Calculated properties

| Formula | Space group | Case | experimental value | Theory | Remark | Result |
|---|---|---|---|---|---|---|
| Ge3Si | P3m1 | In substituting for Ge (site 5 of 6), 1 in 24 | - | DFT (PBEsol) | - | unit cell dimension a 3.975 Å; c lattice constant 13.11 Å; mean dopant–neighbour distance over the 4 closest atoms 2.543 Å; volumetric strain based on volume per atom 1.278 % |
| Ge1 Si1 | P1, #1 | neutral silicon vacancy (site 4 of 4), 32-site supercell | - | r2SCAN meta-GGA | doubtful: the moment doesn't fit the electron count, so bands are partly filled on this k-mesh | total spin magnetic moment of the cell 0.870 Bohr magnetons; highest spin magnetic moment among all atomic sites 0.182 Bohr magnetons |
| (111)-oriented bcc Cr surface | - | film thickness 6.5 Å | - | WC | - | N(E) within ~0.2 eV of E_F 1.322 states/eV per atom |
| MgZnGe2Te6 | Pm | - | - | PET-OMAD-S (machine-learned potential) | doubtful: the cell and its end members may not have kept one structure | formation energy referenced to the Pm phases of MgGeTe3 and ZnGeTe3 1.572 meV per atom |
| tavorite LiHFePO5 | - | - | a = 5.351, b = 7.288, c = 5.117 Å (single crystal, 293 K, single-crystal X-ray diffraction, on the paper's own axes) | DFT (PBE) | not the ground state | unit cell dimension a 5.167 Å; lattice constant b 5.424 Å; c lattice constant 7.433 Å |
| FePd | R-3m | (11-20) surface, 8.0 Å film | - | DFT (PBEsol) | - | N(E) within ~0.2 eV of E_F 0.844 states/eV per atom; spin polarization P close to the Fermi level -67.27 % |
| Al1 Ga1 P1 Sb1 | Pmm2, #25 | - | - | DFT (PBE) | - | unit cell dimension a 4.138 Å; lattice constant b 4.144 Å; c lattice constant 5.873 Å |
| Al4 O8 Sn1 | C2/m, #12 | neutral oxygen vacancy (next to 4 Al), 39-site supercell | - | PBE0@PBE | - | calculated widest gap in the density of states around E_F 3.823 eV; calculated E_LUMO − E_HOMO 3.823 eV |
| omega-WB2 | - | nitrogen substitutional on boron (site 3 of 3), x_N = 4.17% | - | r2SCAN meta-GGA | - | unit cell dimension a 2.968 Å; c lattice constant 14.49 Å; mean dopant–neighbour distance over the 3 closest atoms 1.605 Å; volumetric strain based on volume per atom 0.677 % |
| Mo1 S8 W3 | Pmm2, #25 | neutral tungsten vacancy (site 3 of 3), 24-site supercell | - | DFT-LDA | doubtful: the moment doesn't fit the electron count, so bands are partly filled on this k-mesh | total spin magnetic moment of the cell 0.845 Bohr magnetons; highest spin magnetic moment among all atomic sites 0.168 Bohr magnetons |
| (001)-oriented Nb1 Si6 V2 surface | C222, #21 | film thickness 19.4 Å | - | DFT (PBE) | - | N(E) within ~0.2 eV of E_F 0.610 states/eV per atom |
| (11-20)-oriented 6R-CaSi2 surface | R-3m, #166 | film thickness 9.7 Å | - | PBE+D3 | doubtful: it includes the strain energy of another functional's geometry | surface energy 1.14 J m-2 |